| formula | symmetry | case | functional | remark | top optical phonon [cm⁻¹] | experiment |
|---|---|---|---|---|---|---|
| Mg$_2$ZnO$_3$ | P$\bar{3}$m1, #164 | -2.4% uniaxial strain parallel to [0001] | RPBE+D4 | without LO-TO splitting | 618 | - |
| rocksalt InN | Fm$\bar{3}$m, #225 | - | WC | without LO-TO splitting | 273 | InN (F-43m): highest zone-centre phonon 457 cm⁻¹ (film, Raman scattering) |